DFT results

Zn₃In₃₆CrN₄₀ (zinc indium chromium nitride) [Pm, #6] / r2SCAN / magnetic moment: 0.0 μB per atom
Ag₃Ge₅P₆ [I4̄3m, #217], start: r²SCAN / G0W0 from r2SCAN / minimum direct gap from r²SCAN-based G₀W₀: 0.92 eV / energy of the minimum direct gap above Eg in r²SCAN-based G₀W₀: 0.03 eV [measured: band gap = 0.76 eV (single crystal, p-type)]
Cs₂Cu₂TiGeO₆ [P2/c, #13] / r2SCAN+rVV10 / modulus of rigidity (G): 13 GPa / Young modulus: 36 GPa
Zn6Ti13O32 [P2/m] / HSE06 / density ρ: 4.54 g/cm^3 / energy relative to competing phases: 78 meV per atom
FeAu₆HgBi₄Sb₁₂ [R3̄, #148] / r2SCAN / formation energy per atom: 0.0 eV per atom
ammonium squarate [C2/m, #12] / r2SCAN+rVV10 / formation energy per atom: -0.6 eV per atom
CaMgNiH₄ (calcium magnesium nickel hydride) [P2₁3, #198] / r2SCAN / volume: 11 Å3/atom
Ba₂(PO₄)Br [Pbcm, #57] / r2SCAN+rVV10 / magnetic moment: 0.0 μB per atom
iron carbide [P6₃22, #182] / r2SCAN / density ρ: 7.34 g/cm^3 / energy relative to competing phases: 148 meV per atom / cohesive energy: 5.25 eV per atom / electronic DOS g(EF): 0.57 per eV per atom [measured: Fe3C (cementite, Pnma): density = 7.694 g/cm³]
InSbSe [P3m1, #156] / r2SCAN+rVV10 / compression modulus: 25 GPa
MgHf₄Nb₆Sn₄C₈ [P2/m, #10] / r2SCAN / magnetic moment: 0.0 μB per atom
Sc3Ti3C5 [Cm] / r2SCAN (remark: the magnetic order is undecided) / magnetic moment: 0.1 μB per atom
In4SeS3 [Pmn21], Cd on In's site / the study of a defect (r2SCAN+rVV10, against HSE06's band edges) / mid-gap defect formation energy in the most favourable chemical-potential limit: 0.28 eV
Ca₂Pd₇ZnP₃ (calcium palladium zinc phosphide) [I4̄m2, #119], (116) surface plane / r2SCAN / WF: 4.3 eV
Li2HfN2 [P-3m1] / r2SCAN+D4 / calculated VBM–CBM gap: 2.3 eV
CaSn(BO3)2 [R-3] / r2SCAN+rVV10 / volume: 11 Å3/atom [measured: volume = 10.96 Å³/atom (diffraction)]
Pb₂CdS₃ (lead cadmium sulfide) [P3̄m1, #164] / DD-r2SCANH with spin-orbit coupling / calculated VBM–CBM gap: 1.1 eV
SrCu₃Al₂ intermetallic [Cmmm, #65] / r2SCAN / modulus of rigidity (G): 44 GPa / Young modulus: 112 GPa
BaSr₄O₅ (barium strontium oxide) [R3m, #160] / r2SCAN / compression modulus: 89 GPa
perovskite PrVO₃ / r2SCAN+U (remark: 4f moments left out) / magnetic moment: 0.0 μB per atom
Cd₂Ga₂S₅ (cadmium gallium sulfide) [C2, #5] / r2SCAN / density ρ: 4.12 g/cm^3 / energy relative to competing phases: 20 meV per atom / cohesive energy: 3.31 eV per atom
C₃F₄ [Pbcn, #60] / r2SCAN+rVV10 / density ρ: 2.34 g/cm^3 / energy relative to competing phases: 649 meV per atom / cohesive energy: 4.62 eV per atom
La₂Si (lanthanum silicide) [I4/mcm, #140], (211) surface plane / r2SCAN / WF: 2.8 eV
HfRhAs (hafnium rhodium arsenide) [P6₃mc, #186] / r2SCAN / volume: 18 Å3/atom